## orthorhombic Ba$_3$LaTe$_4$ (Cmmm), Ca substituting for Ba (site 1 of 2), 1 in 12
GGA-PBEsol results
energy of substitution: 0.8 eV

## orthorhombic SrPbSn$_2$O$_6$ (Imm2)
HSE results
a: 5.735 Å
lattice parameter b: 8.052 Å
c: 5.784 Å

## As3Se4 (R-3m), sheet, 1 layer
rVV10 results
work function Φ: 4.6 eV

## orthorhombic Ga$_2$Al$_2$PAs$_3$ (Fmm2), Si substituting for As (site 1 of 2), 1 in 12
r2SCAN+D3(BJ)-ATM results
energy of substitution: 2.2 eV

## trigonal SiSn (10$\bar{1}$0) surface (P$\bar{3}$m1), 14.7 Å film, hydrogen-capped
GGA-PBEsol results
electron affinity: 3.8 eV

## monoclinic Y$_6$PtTe$_3$S$_2$ (C2/m), Br substituting for S, 1 in 8
HSE results
remark: doubtful: it includes the strain energy of another functional's geometry
energy of substitution: 1.9 eV

## rhombohedral Sc$_4$IrCu$_2$Al (R$\bar{3}$m), Ta substituting for Sc (next to 3 Al, 4 Cu, 1 Ir and 6 Sc), 1 in 16
AM05 results
average DOS within approximately ±0.4 eV of the Fermi level: 0.630 states/eV per atom

## trigonal HfZr$_3$STe$_7$ (P3m1), Lu substituting for Hf, 1 in 4
HISS results
average DOS within approximately ±0.4 eV of the Fermi level: 0.116 states/eV per atom

## orthorhombic InAlPAs (I2$_1$2$_1$2$_1$), neutral F interstitial defect, 32-atom cell
HSE results
calculated widest gap in the density of states around E$_F$: 1.866 eV
calculated HOMO-LUMO energy gap ΔE$_{HL}$: 0.000 eV

## monoclinic Nb$_4$W$_3$ (010) surface (Cm), 4.8 Å film
r²SCAN results
average DOS within approximately ±0.2 eV of the Fermi level: 0.936 states/eV per atom

## tetragonal Y$_2$PtAg (110) surface (P4/mmm), 7.4 Å film
r²SCAN results
remark: doubtful
average DOS within approximately ±0.2 eV of the Fermi level: 0.686 states/eV per atom

## tetragonal Mn$_2$Fe$_3$Pt$_2$Ni$_3$ (110) surface (P4mm), 5.5 Å film
r²SCAN results
remark: not the ground state; doubtful
average DOS within approximately ±0.2 eV of the Fermi level: 0.584 states/eV per atom
spin polarization near E$_F$: -33.09 %

## V4Al3 (I4/mmm), (100) surface, 4.7 Å film
SevenNet-l3i5 (machine-learned potential) results
surface formation energy: 2.1 J m⁻²

## monoclinic Y$_2$ZnAuAl$_4$ (Pm)
r²SCAN results
calculated E$_g$: 0.0 eV

## rhombohedral Au$_3$In$_3$Sb (10$\bar{1}$1) surface (R$\bar{3}$), 13.2 Å film
MACE-MPA-0 (machine-learned potential) results
surface formation energy: 0.4 J m⁻²

## orthorhombic CaMnFeC$_2$ (Fdd2)
GGA-PBEsol results
ρ$_{calc}$: 5.252 g/cm³
mean nearest-neighbour (NN) spacing: 2.039 Å
a: 5.874 Å
lattice parameter b: 8.280 Å
c: 9.095 Å
average distance between Fe and its 4 nearest neighbours: 1.918 Å

## tetragonal TiNb$_2$Cu (P4mm), neutral Ti on the Nb site (next to 2 Cu, 8 Nb and 4 Ti), 32-atom cell
GGA-PBEsol results
average DOS within approximately ±0.4 eV of the Fermi level: 1.043 states/eV per atom

## PbZnS2 (P3m1), P substituting for S (site 4 of 4), 1 in 16
r2SCAN+rVV10 results
remark: doubtful
total spin magnetic moment of the cell: 0.222 μ_B
largest atomic spin magnetic moment: 0.029 μ_B

## tetragonal TaNb$_2$Mo$_3$ (P4/mmm)
HSE results
remark: doubtful: it includes the strain energy of another functional's geometry
E$_{form}$: -0.2 eV atom⁻¹

## hexagonal CoPd$_3$ (P6$_3$/mmc)
r²SCAN results
total magnetic moment per atom: 0.8 μB per atom
experimental value: CoPd3 (alloy, Fm-3m): saturation moment per atom = 0.85 μB (magnetic induction)

## Nb$_2$SC MAX phase (P6$_3$/mmc), neutral C vacancy defect, 32-atom cell, from the pure elements
PET-OMat-S (machine-learned potential) results
energy of formation: 1.3 eV

## orthorhombic Ir$_2$NiCu$_2$Al$_3$ (Cmm2), Pd substituting for Ni, 1 in 4
GGA-PBEsol results
energy of substitution: -0.2 eV

## monoclinic HCuTlSO$_5$ (P2$_1$/m), neutral O vacancy defect (site 1 of 4), 36-atom cell
GW (G0W0 from r2SCAN) results
remark: doubtful: the run may have ended in a false, metastable or unconverged electronic or spin state
calculated widest gap in the density of states around E$_F$: 2.483 eV
calculated HOMO-LUMO energy gap ΔE$_{HL}$: 2.483 eV

## tetragonal NbW$_5$Mo$_4$ (110) surface (P4/mmm), 8.9 Å film
HISS results
remark: doubtful: it includes the strain energy of another functional's geometry
surface formation energy: 3.7 J m⁻²

## hexagonal MnCuGa (P$\bar{6}$m2)
HSEsol results
calculated E$_g$: 0.0 eV

## L10 VPt (101) surface, 19.8 Å film
TM results
remark: doubtful: it includes the strain energy of another functional's geometry
surface formation energy: 2.7 J m⁻²

## orthorhombic Sc$_2$Fe$_4$SiGeC$_2$ (Amm2)
rev-vdW-DF2 results
remark: doubtful: it includes the strain energy of another functional's geometry
ΔE$_{mix}$ vs. Cmcm ScFe$_2$SiC and Cmcm ScFe$_2$GeC: -2.656 meV per atom

## monoclinic VFe$_5$S$_8$ (Pm)
PET-OMat-S (machine-learned potential) results
volume per atom: 16 Å³ per atom

## rhombohedral Mg$_2$Zn$_3$S$_3$Te$_2$ (11$\bar{2}$0) surface (R3m), 8.2 Å film
r²SCAN results
surface formation energy: 0.4 J m⁻²

## monoclinic Hf$_4$TaNb$_2$C$_7$ (Cm)
GGA-PBEsol results
E$_{form}$: -0.9 eV atom⁻¹

## monoclinic Nb$_2$Pt$_2$S$_6$TeSe (Cm)
rVV10 results
volume per atom: 21 Å³ per atom

## monoclinic Sc$_4$InAl$_2$N$_7$ (Cm), neutral In on the Al site (site 2 of 2), 42-atom cell
r²SCAN results
average outward displacement of the defect's nearest neighbors: 0.124 Å
largest atomic shift in the host crystal: 0.141 Å